Computed values

Formula & Symmetry & System & expt. & Functional & Result \\
\hline
GaScN$_{2}$ & Cm, no. 8 & - & - & DFT (PBEsol) & mass density 4.790 g/cm³; avg. NN distance r$_{NN}$ 1.975 Å; unit-cell parameter a 11.32 Å; cell length b 3.375 Å; cell length c 6.092 Å; β (conventional cell) 121.8 deg \\
hcp Y & P63/mmc & - & density 4469 kg/m³ (293 K), a = 3.648, c = 5.732 Å (hcp) & DFT (PBEsol) & mass density 4.713 g/cm³; avg. NN distance r$_{NN}$ 3.478 Å; unit-cell parameter a 3.602 Å; cell length c 5.575 Å; mean distance d$_{avg}$ of the 12 nearest atoms from the Y site 3.540 Å \\
antifluorite rubidium oxide & - & - & density 4 g/cm³, a = 6.754 Å (fluorite or antifluorite type) & DFT (PBEsol) & mass density 4.152 g/cm³; avg. NN distance r$_{NN}$ 2.896 Å; unit-cell parameter a 6.687 Å; mean distance d$_{avg}$ of the 4 nearest atoms from the Rb site 2.896 Å \\
LiNa$_{2}$Sb & P6$_{3}$mc, no. 186 & - & - & DFT (PBEsol) & mass density 2.805 g/cm³; avg. NN distance r$_{NN}$ 2.916 Å; unit-cell parameter a 5.198 Å; cell length c 8.840 Å; mean interatomic distance between sodium and its 9 nearest neighbouring atoms 3.259 Å; mean interatomic distance between lithium and its 9 nearest neighbouring atoms 3.206 Å \\
GaIn$_{3}$Sb$_{4}$ & P-43m, no. 215 & - & - & DFT (PBEsol) & mass density 5.652 g/cm³; avg. NN distance r$_{NN}$ 2.732 Å; unit-cell parameter a 6.421 Å; mean interatomic distance between gallium and its 4 nearest neighbouring atoms 2.682 Å; mean interatomic distance between indium and its 4 nearest neighbouring atoms 2.815 Å \\
GeSi2 & P3m1 & - & - & DFT (PBEsol) & mass density 3.421 g/cm³; avg. NN distance r$_{NN}$ 2.373 Å; unit-cell parameter a 3.893 Å; cell length c 9.525 Å; mean distance d$_{avg}$ of the 4 nearest atoms from the Ge site 2.392 Å \\
AlLiSi & F-43m, no. 216 & -2% (110) biaxial strain & - & DFT (PBEsol) & mass density 2.057 g/cm³; avg. NN distance r$_{NN}$ 2.517 Å; shortest bond length from Li to its first coordination sphere 2.521 Å; d$_{max}$ from Li to its first coordination shell 2.546 Å; perpendicular strain ε$_{⊥}$ along the (110) normal 0.836 % \\
antifluorite lithium selenide & - & +0.8% strain applied along the [001] axis & unstrained Li2Se (fluorite, Fm-3m): density 2.83 g/cm³ (X-ray) & DFT (PBEsol) & mass density 2.919 g/cm³; avg. NN distance r$_{NN}$ 2.579 Å; shortest bond length from Se to its first coordination sphere 2.579 Å; d$_{max}$ from Se to its first coordination shell 2.579 Å; ⟨ε$_{⊥}$⟩ -0.170 % \\
AgInS$_{2}$ (silver indium sulfide) & R-3m, no. 166 & - & a = 3.76, c = 19.364 Å (diffraction); AgInS2 (chalcopyrite, I-42d): density 5 g/cm³ (X-ray) & DFT (PBEsol) & mass density 6.215 g/cm³; avg. NN distance r$_{NN}$ 2.661 Å; unit-cell parameter a 3.761 Å; cell length c 18.77 Å; mean distance d$_{avg}$ of the 6 nearest atoms from the Ag site 2.707 Å \\
sylvite (potassium chloride) & - & - & density 1.984 g/cm³ (single crystal, 293 K), a = 6.293 Å (powder XRD) & DFT (PBEsol) & mass density 2.029 g/cm³; avg. NN distance r$_{NN}$ 3.124 Å; unit-cell parameter a 6.249 Å; mean distance d$_{avg}$ of the 6 nearest atoms from the K site 3.124 Å \\
LuY$_{2}$B$_{6}$ & R-3m, no. 166 & - & - & DFT (PBEsol) & mass density 6.682 g/cm³; avg. NN distance r$_{NN}$ 2.125 Å; unit-cell parameter a 5.640 Å; cell length c 11.30 Å; mean interatomic distance between yttrium and its 12 nearest neighbouring atoms 2.664 Å; mean interatomic distance between lutetium and its 12 nearest neighbouring atoms 2.657 Å \\
AlVN$_{2}$ & P-4m2, no. 115 & - & - & DFT (PBEsol) & mass density 4.069 g/cm³; avg. NN distance r$_{NN}$ 1.908 Å; unit-cell parameter a 3.121 Å; cell length c 4.438 Å; mean distance d$_{avg}$ of the 4 nearest atoms from the V site 1.928 Å \\
Ta$_{3}$Ti & Cmmm, no. 65 & - & - & DFT (PBEsol) & mass density 14.11 g/cm³; avg. NN distance r$_{NN}$ 2.817 Å; unit-cell parameter a 3.279 Å; cell length b 4.595 Å; cell length c 9.231 Å; mean distance d$_{avg}$ of the 8 nearest atoms from the Ta site 2.829 Å \\
ScYP$_{2}$O$_{8}$ & I-4m2, no. 119 & - & - & DFT (PBEsol) & mass density 4.006 g/cm³; avg. NN distance r$_{NN}$ 1.661 Å; unit-cell parameter a 6.753 Å; cell length c 5.888 Å; mean interatomic distance between yttrium and its 8 nearest neighbouring atoms 2.293 Å; mean interatomic distance between scandium and its 8 nearest neighbouring atoms 2.244 Å \\
beta-silicon carbide & - & -2% strain applied along the [110] axis & unstrained SiC (β (3C), F-43m): density 3.21 g/cm³ (293 K) & DFT (PBEsol) & mass density 3.248 g/cm³; avg. NN distance r$_{NN}$ 1.875 Å; shortest bond length from Si to its first coordination sphere 1.875 Å; d$_{max}$ from Si to its first coordination shell 1.888 Å; ⟨ε$_{⊥}$⟩ 0.313 % \\
Nb & Im-3m & - & density 8.57 g/cm³ (cubic, 298 K), a = 3.301 Å (bcc, 298 K) & DFT (PBEsol) & mass density 8.808 g/cm³; avg. NN distance r$_{NN}$ 2.834 Å; unit-cell parameter a 3.272 Å; mean distance d$_{avg}$ of the 8 nearest atoms from the Nb site 2.834 Å \\
zinc-blende aluminum antimonide & - & +1% (001) biaxial strain & unstrained AlSb (zincblende, F-43m): density 4.22 g/cm³ & DFT (PBEsol) & mass density 4.195 g/cm³; avg. NN distance r$_{NN}$ 2.674 Å; shortest bond length from Al to its first coordination sphere 2.674 Å; d$_{max}$ from Al to its first coordination shell 2.674 Å; perpendicular strain ε$_{⊥}$ along the (001) normal -1.010 % \\
Co$_{6}$NbTa & P-6m2, no. 187 & - & - & DFT (PBEsol) & mass density 11.28 g/cm³; avg. NN distance r$_{NN}$ 2.451 Å; unit-cell parameter a 5.102 Å; cell length c 4.097 Å; mean distance d$_{avg}$ of the 12 nearest atoms from the Nb site 2.560 Å \\
MoZrSi$_{2}$ & R-3m, no. 166 & - & - & DFT (PBEsol) & mass density 5.958 g/cm³; avg. NN distance r$_{NN}$ 2.530 Å; unit-cell parameter a 3.658 Å; cell length c 17.56 Å; mean distance d$_{avg}$ of the 6 nearest atoms from the Mo site 2.489 Å \\
YTaS4 & P2/c & - & - & DFT (PBEsol) & mass density 5.231 g/cm³; avg. NN distance r$_{NN}$ 2.436 Å; unit-cell parameter a 6.178 Å; cell length b 6.538 Å; cell length c 6.443 Å; β (conventional cell) 103.8 deg \\
Al$_{2}$SbP & P3m1, no. 156 & - & - & DFT (PBEsol) & mass density 3.489 g/cm³; avg. NN distance r$_{NN}$ 2.452 Å; unit-cell parameter a 4.095 Å; cell length c 6.773 Å; mean distance d$_{avg}$ of the 4 nearest atoms from the Sb site 2.609 Å \\
VTaTiC$_{3}$ & I4mm, no. 107 & - & - & DFT (PBEsol) & mass density 8.792 g/cm³; avg. NN distance r$_{NN}$ 2.087 Å; unit-cell parameter a 3.046 Å; cell length c 12.85 Å; mean distance d$_{avg}$ of the 6 nearest atoms from the V site 2.138 Å \\
Ru$_{3}$NbTa$_{2}$ & P4/mmm, no. 123 & - & - & DFT (PBEsol) & mass density 13.46 g/cm³; avg. NN distance r$_{NN}$ 2.684 Å; unit-cell parameter a 3.040 Å; cell length c 10.12 Å; mean distance d$_{avg}$ of the 8 nearest atoms from the Ta site 2.680 Å \\
MgPbSe$_{2}$ & R-3m, no. 166 & - & - & DFT (PBEsol) & mass density 6.642 g/cm³; avg. NN distance r$_{NN}$ 2.837 Å; unit-cell parameter a 4.074 Å; cell length c 20.32 Å; mean distance d$_{avg}$ of the 6 nearest atoms from the Mg site 2.770 Å \\
hexagonal LaBr3 & P63/m & - & density 5.07 g/cm³, a = 7.965, c = 4.512 Å & DFT (PBEsol) & mass density 5.201 g/cm³; avg. NN distance r$_{NN}$ 3.063 Å; unit-cell parameter a 7.920 Å; cell length c 4.450 Å; mean distance d$_{avg}$ of the 3 nearest atoms from the Br site 3.087 Å \\
AlB2-type hafnium diboride & - & - & density 11.2 g/cm³ (ceramic, bulk density), a = 3.142, c = 3.477 Å (AlB2 type) & DFT (PBEsol) & mass density 11.38 g/cm³; avg. NN distance r$_{NN}$ 2.036 Å; unit-cell parameter a 3.127 Å; cell length c 3.448 Å; mean distance d$_{avg}$ of the 12 nearest atoms from the Hf site 2.496 Å \\
Sc$_{2}$SeN & P4/mmm, no. 123 & - & - & DFT (PBEsol) & mass density 4.887 g/cm³; avg. NN distance r$_{NN}$ 2.492 Å; mean interatomic distance between selenium and its 6 nearest neighbouring atoms 2.495 Å; mean interatomic distance between nitrogen and its 6 nearest neighbouring atoms 2.495 Å \\
Al$_{2}$CuNi & P-6m2, no. 187 & - & - & DFT (PBEsol) & mass density 5.742 g/cm³; avg. NN distance r$_{NN}$ 2.478 Å; unit-cell parameter a 2.749 Å; cell length c 7.784 Å; mean distance d$_{avg}$ of the 12 nearest atoms from the Ni site 2.597 Å \\
ScInN$_{2}$ & P3m1, no. 156 & - & - & DFT (PBEsol) & mass density 5.274 g/cm³; avg. NN distance r$_{NN}$ 2.111 Å; unit-cell parameter a 3.535 Å; cell length c 5.463 Å; mean distance d$_{avg}$ of the 4 nearest atoms from the Sc site 2.103 Å \\
Al$_{3}$P$_{2}$As & I-4m2, no. 119 & - & - & DFT (PBEsol) & mass density 2.837 g/cm³; avg. NN distance r$_{NN}$ 2.389 Å; unit-cell parameter a 3.918 Å; cell length c 16.61 Å; mean distance d$_{avg}$ of the 4 nearest atoms from the Al site 2.399 Å \\
TaC (tantalum carbide) & P-62m, no. 189 & - & TaC (Fm-3m): density 14.48 g/cm³ (theoretical density) & r2SCAN meta-GGA & mass density 13.22 g/cm³; avg. NN distance r$_{NN}$ 2.162 Å; unit-cell parameter a 5.291 Å; cell length c 2.998 Å; mean distance d$_{avg}$ of the 5 nearest atoms from the C site 2.187 Å \\
InAl2P2As & I-4m2 & - & - & DFT (PBEsol) & mass density 3.709 g/cm³; avg. NN distance r$_{NN}$ 2.422 Å; unit-cell parameter a 4.011 Å; cell length c 17.01 Å; mean distance d$_{avg}$ of the 4 nearest atoms from the In site 2.529 Å \\